[r2SCANh] monoclinic In8TiSi7O28 (Cm): formation energy = -2.54 eV per atom
[PBEsol] orthorhombic CeMgSn (Pnma): bulk modulus = 54 GPa
[PBEsol] hexagonal VSi2: shear modulus = 156 GPa, Young's modulus = 367 GPa; vs observed: shear modulus = 142 GPa, Young's modulus = 342.6 GPa (single crystal, Hill average of measured single-crystal elastic constants)
[r2SCAN] MnFeGa2 (Fm-3m), no spin: volume = 11.9 Å³ per atom
[r2SCAN] (100)-oriented monoclinic Mn9Co4Ga11 surface (C2/m) (remark: perhaps lowered by a distortion): surface energy = 1.24 J/m²
[r2SCAN] (001)-oriented triclinic Li15CuTa16O48 surface (P-1): surface energy = 0.63 J/m²
[PBE0] triclinic Ca7BiZr8(BO3)16 (P-1): formation energy = -2.97 eV per atom
[r2SCAN, against HSE06's band edges] Al4TiO8 (C2/m), Pt on Al's site: defect's donor level, below the conduction-band bottom = 1.02 eV, defect's deepest level, from the nearer band edge = 1.02 eV
[r2SCAN+rVV10] orthorhombic Ba3CdGa (Cmcm): bulk modulus = 15 GPa
[r2SCAN, against HSE06's band edges] rhombohedral MgZrO3 (R3c), Li on the Mg site (Li_Mg): defect's donor level, below the conduction-band bottom = 5.45 eV, defect's deepest level, from the nearer band edge = 1.17 eV, dopant acceptor level above the valence-band top = 1.17 eV
[PET-MAD, on structures that it relaxed and DFT didn't] (013)-oriented orthorhombic Ca3Ni4As4 surface (Immm) (remark: on (013), C next to Ca, H to Ca and Ni): barrier to splitting gaseous CH4 by a learned potential, which relaxed the structures = 0.53 eV, barrier to splitting adsorbed CH4 by a learned potential, which relaxed the structures = 0.85 eV, transition-state energy for splitting CH4 by a learned potential, which relaxed the structures = 0.53 eV
[HSE06] chalcopyrite AgInTe2: calculated least direct gap = 0.99 eV; vs observed: smallest direct gap = 1.12 eV (300 K, absorption)